First-principles data

Ru₇Rh₂Pt₅ (P3m1, #156), gold at the platinum position (Au_Pt) (site 2 of 5), 6.67% Au by HSE -> density of states within about 0.4 eV of the Fermi level 0.891 states/eV per atom
NiPS (010) surface (P2₁/c, #14), 5.5 Å film by PBEsol+DMFT -> largest lasting moment of a d shell in the paramagnet 0.423 μB, largest instantaneous moment of a d shell 1.068 μB, mass enhancement of the quasiparticles 1.766
In₈Te₃Se₃S₂ (Pm, #6), neutral sulfur-on-indium antisite defect (S_In) (site 8 of 8), 32-atom cell by r2SCAN+D3(BJ) -> net spin moment of the cell 1 μB, largest spin moment on one atom 0.429 μB
SrCaNCl (112̄0) surface (R3m, #160), 3.7 Å film by r²SCAN -> electron affinity 1.35 eV
Ag3PS4 (Pmn21) by M06-SX -> calculated band gap 2.51 eV [measured: band gap = 2.43 eV (powder, diffuse reflectance)]
Pt₅Ge₂ (110) surface (C2/c, #15), 9.9 Å film by GGA-PBEsol -> density of states within about 0.2 eV of the Fermi level 0.558 states/eV per atom
Na₂AcYSe₄ (P2/m, #10) by r2SCAN0 -> calculated widest gap near the Fermi level 3.885 eV, calculated gap between filled and empty levels 3.885 eV
Cs₂N₃Br (P4/mbm, #127) by HSE -> calculated band gap 5.19 eV
NiSn₂ (010) surface (Pnma, #62), 8.0 Å film by OFR2 -> density of states within about 0.2 eV of the Fermi level 0.586 states/eV per atom
HfTi₂O₆ (P1, #1), neutral oxygen vacancy defect (v_O) (site 1 of 6), 36-atom cell by GGA-PBEsol (remark: doubtful: two programs disagree under PBEsol) -> net spin moment of the cell 2 μB
Ta₂NbMo₈ (C2/m, #12) by r2SCAN-L (remark: doubtful: it includes the strain energy of another functional's geometry) -> formation energy -0.10 eV/atom
TiPd₉Al₂ (P4/mmm, #123) by GGA-PBEsol -> density of states within about 0.4 eV of the Fermi level 0.621 states/eV per atom
Ge₅Te₆ (110) surface (C2/m, #12), 11.6 Å film by r²SCAN -> ionization potential 4.83 eV
HfPtAl (P-62m), (10-10) surface, 18.4 Å film by GGA-PBEsol -> calculated band gap 0.00 eV
Zr₄GeC₂S (112̄0) surface (P6̄m2, #187), 5.0 Å film by r²SCAN -> mean distance to the nearest neighbour 2.318 Å, distance between the film's outermost nuclei 3.897 Å, shortest distance between two atoms 2.169 Å
Ba₃InGaSn₂ (Imm2, #44) by MS0 -> calculated band gap 0.00 eV